r2SCAN+D3 gives Sr5Nb4O15 (space group #165) a high-frequency dielectric constant ε∞ of 4.50.
optB86b-vdW gives CoPS3 (space group #12) a volume per atom of 17.4 Å³/atom.
r2SCANh predicts that baryte (BaSO4) has a high-frequency dielectric constant ε∞ of 2.66.
vdW-DF-cx gives full-Heusler Ni2HfSn a ΔEf of -0.53 eV/atom.
In the lab, ZnWO4 (P2/c) shows a static permittivity of 15 (microwave permittivity). revPBE gives ZnWO4 (space group P2/c) a low-frequency dielectric constant of 22.6.
LDA predicts that defect chalcopyrite ZnGa2Se4 (space group #82) has a volume per atom of 22.7 Å³/atom.
In experiments on FeO (Fm-3m), the cohesive energy is 4.84 eV per atom. r2SCAN+rVV10 gives B1 FeO a cohesive energy of 5.19 eV/atom.
Experiment gives HoN (Fm-3m) a smallest direct gap of 1.48 eV (film, optical spectroscopy). AM05 gives HoN (space group #225) (remark: 4f levels left out) a calculated bandgap energy of 0.00 eV.
OFR2 predicts that TaNi3 (space group #11) has a magnetization M of 0.00 μB/atom.
As measured, MgCO3 (R-3c) has a C33 of 156 GPa (magnesite), a C44 of 59.7 GPa (Brillouin spectroscopy) and a C66 of 93 GPa (Brillouin scattering). revPBE+D3 predicts that magnesite (MgCO3) (space group R-3c) has an elastic stiffness constant C33 of 145 GPa, an elastic stiffness constant C44 of 55.0 GPa and an elastic stiffness constant C66 of 89.2 GPa.
Measurements on VCl3 (R-3) find a = 6.01, c = 17.34 Å (single crystal). BEEF-vdW predicts that VCl3 (space group R-3) has an a of 6.264 angstrom and a c of 18.218 angstrom.
HSE predicts that tetragonal Mn2B (space group #140) has a Mn spin moment of 3.53 μB and a B spin moment of 0.41 μB.